Calculated properties

We ran DFT (PBEsol) on CaCuSnO4 (space group I4mm) and found that its lattice constant a is 3.766 Å, its lattice constant c is 11.50 Å, its density is 5.831 g/cm³, its mean distance to the nearest neighbour is 2.043 Å, its shortest distance from O to its first shell of neighbours is 1.888 Å and its longest distance from O to its first shell of neighbours is 2.300 Å.
When TiTaAl₂ (space group #47) (at 1.5 GPa) is calculated with DFT (PBEsol), the lattice constant a is 2.804 Å, the lattice constant b is 4.056 Å, the lattice constant c is 5.583 Å, the density is 7.395 g/cm³, the mean distance to the nearest neighbour is 2.781 Å and the shortest distance from Al to its first shell of neighbours is 2.770 Å.
When TiBiFe₂O₆ (space group #146) (+1% biaxial strain in the (0001) plane) is calculated with DFT (PBEsol), the lattice constant a is 5.322 Å, the lattice constant c is 13.88 Å, the density is 6.796 g/cm³, the mean distance to the nearest neighbour is 1.992 Å, the shortest distance from Ti to its first shell of neighbours is 1.944 Å and the longest distance from Ti to its first shell of neighbours is 2.051 Å.
When TaTiSi2 (space group R-3m) (-2% biaxial strain in the (0001) plane) is calculated with DFT (PBEsol), the lattice constant a is 3.500 Å, the lattice constant c is 18.25 Å, the density is 7.334 g/cm³, the mean distance to the nearest neighbour is 2.518 Å, the shortest distance from Ti to its first shell of neighbours is 2.507 Å and the longest distance from Ti to its first shell of neighbours is 2.507 Å.
We ran DFT (PBEsol) on KLiTa₂O₆ (space group #5) (+2% biaxial strain in the (010) plane) and found that its lattice constant a is 5.374 Å, its lattice constant b is 9.405 Å, its lattice constant c is 5.592 Å, its density is 5.922 g/cm³, its mean distance to the nearest neighbour is 2.056 Å and its shortest distance from K to its first shell of neighbours is 2.644 Å.
When TaMnCoAl (space group #216) is calculated with DFT (PBE), the lattice constant a is 5.940 Å, the density is 10.20 g/cm³ and the mean distance to the nearest neighbour is 2.572 Å.
We ran r2SCAN meta-GGA on WTiS₄ (space group #74) (at 20 GPa) and found that its lattice constant a is 6.264 Å, its lattice constant b is 6.539 Å, its lattice constant c is 9.002 Å, its density is 6.484 g/cm³, its mean distance to the nearest neighbour is 2.348 Å and its shortest distance from S to its first shell of neighbours is 2.347 Å.
We ran DFT (PBEsol) on In₄P₂AsSb (space group #115) (at 6 GPa) and found that its lattice constant a is 4.189 Å, its lattice constant c is 11.81 Å, its density is 5.755 g/cm³, its mean distance to the nearest neighbour is 2.534 Å, its shortest distance from Sb to its first shell of neighbours is 2.692 Å and its longest distance from Sb to its first shell of neighbours is 2.692 Å.
When MgZn₇O₈ (space group #12) is calculated with DFT (PBEsol), the lattice constant a is 10.00 Å, the lattice constant b is 3.019 Å, the lattice constant c is 10.45 Å, the density is 6.520 g/cm³, the mean distance to the nearest neighbour is 2.124 Å and the β of the conventional cell is 100.0 °.
When ScInSi2O7 (space group C2) (+2% biaxial strain in the (010) plane) is calculated with DFT (PBEsol), the lattice constant a is 6.702 Å, the lattice constant b is 8.399 Å, the lattice constant c is 4.811 Å, the density is 4.122 g/cm³, the mean distance to the nearest neighbour is 1.727 Å and the shortest distance from Si to its first shell of neighbours is 1.633 Å.
When TiVO₄ (space group #14) is calculated with DFT (PBEsol), the lattice constant a is 5.399 Å, the lattice constant b is 4.564 Å, the lattice constant c is 5.395 Å, the density is 4.503 g/cm³, the mean distance to the nearest neighbour is 1.905 Å and the β of the conventional cell is 115.4 °.
We ran PBE+D3(BJ) on WSeS (tungsten sulfide selenide) (space group #187) (-2.4% biaxial strain in the (0001) plane) and found that its lattice constant a is 3.139 Å, its lattice constant c is 25.16 Å, its density is 9.125 g/cm³, its mean distance to the nearest neighbour is 2.449 Å, its shortest distance from Se to its first shell of neighbours is 2.514 Å and its longest distance from Se to its first shell of neighbours is 2.520 Å.
When Nb₂ZrO₆ (space group #71) (-1.5% biaxial strain in the (001) plane) is calculated with DFT (PBE), the lattice constant a is 3.515 Å, the lattice constant b is 4.937 Å, the lattice constant c is 10.82 Å, the density is 6.598 g/cm³, the mean distance to the nearest neighbour is 2.153 Å and the shortest distance from O to its first shell of neighbours is 2.144 Å.
We ran DFT (PBEsol) on PtNi₃Ge₂Si₂ (space group #6) (+1.5% biaxial strain in the (001) plane) and found that its lattice constant a is 5.400 Å, its lattice constant b is 3.508 Å, its lattice constant c is 5.679 Å, its density is 8.839 g/cm³, its mean distance to the nearest neighbour is 2.333 Å and its shortest distance from Si to its first shell of neighbours is 2.242 Å.
When La₂NP (space group #166) is calculated with DFT (PBE), the lattice constant a is 3.985 Å, the lattice constant c is 19.93 Å, the density is 5.868 g/cm³, the mean distance to the nearest neighbour is 2.785 Å, the shortest distance from N to its first shell of neighbours is 2.728 Å and the longest distance from N to its first shell of neighbours is 2.728 Å.
When TlInSe₃ (space group #160) is calculated with PBE+D3(BJ), the lattice constant a is 4.046 Å, the lattice constant c is 26.48 Å, the density is 7.379 g/cm³ and the mean distance to the nearest neighbour is 2.754 Å.
We ran DFT (PBE) on LiFe2ZnAs2 (space group P4mm) (+1% uniaxial strain along [001]) and found that its lattice constant a is 3.871 Å, its lattice constant c is 5.776 Å, its density is 6.405 g/cm³, its mean distance to the nearest neighbour is 2.427 Å, its shortest distance from Fe to its first shell of neighbours is 2.347 Å and its longest distance from Fe to its first shell of neighbours is 2.737 Å.
We ran DFT-LDA on RbBr (rubidium bromide) (space group #221) and found that its lattice constant a is 3.964 Å, its density is 4.407 g/cm³, its mean distance to the nearest neighbour is 3.433 Å, its shortest distance from Br to its first shell of neighbours is 3.433 Å and its longest distance from Br to its first shell of neighbours is 3.433 Å. In the lab, RbBr (face-centred cubic, Fm-3m) shows a density of 3.35 g/cm³.
We ran DFT (PBEsol) on SrMn2As2 (space group P-3m1) and found that its lattice constant a is 4.122 Å, its lattice constant c is 7.184 Å, its density is 5.456 g/cm³ and its mean distance to the nearest neighbour is 2.529 Å. In the lab, it shows a = 4.29, c = 7.24 Å (trigonal, corrugated honeycomb Mn layers, single crystal, 5 K, single-crystal neutron diffraction).
We ran DFT (PBEsol) on YScN₂ (space group #12) and found that its lattice constant a is 10.95 Å, its lattice constant b is 3.305 Å, its lattice constant c is 5.740 Å, its density is 5.257 g/cm³, its mean distance to the nearest neighbour is 2.285 Å and its β of the conventional cell is 100.1 °.
We ran r2SCAN meta-GGA on Ti2PtPdSi2 (space group Pmn21) (+3% biaxial strain in the (100) plane) and found that its lattice constant a is 3.676 Å, its lattice constant b is 6.534 Å, its lattice constant c is 7.587 Å, its density is 8.263 g/cm³, its mean distance to the nearest neighbour is 2.506 Å and its shortest distance from Si to its first shell of neighbours is 2.430 Å.
When a two-dimensional (2D) nanosheet of YCI is calculated with DFT (PBE), the lattice constant a is 3.912 Å, the lattice constant b is 7.331 Å, the mean distance to the nearest neighbour is 2.259 Å, the height between the outermost atoms is 6.949 Å, the shortest distance from C to its first shell of neighbours is 1.326 Å and the longest distance from C to its first shell of neighbours is 1.326 Å.
When AgNiSbBr (space group R3m) (at 4.5 GPa) is calculated with DFT (PBE), the lattice constant a is 3.544 Å, the lattice constant c is 22.91 Å, the density is 7.362 g/cm³, the mean distance to the nearest neighbour is 2.554 Å and the mean distance from the Sb site to its 3 nearest neighbours is 2.540 Å.
We ran DFT (PBEsol) on MnFeSn (space group #194) and found that its lattice constant a is 4.323 Å, its lattice constant c is 5.258 Å, its density is 8.958 g/cm³ and its mean distance to the nearest neighbour is 2.540 Å.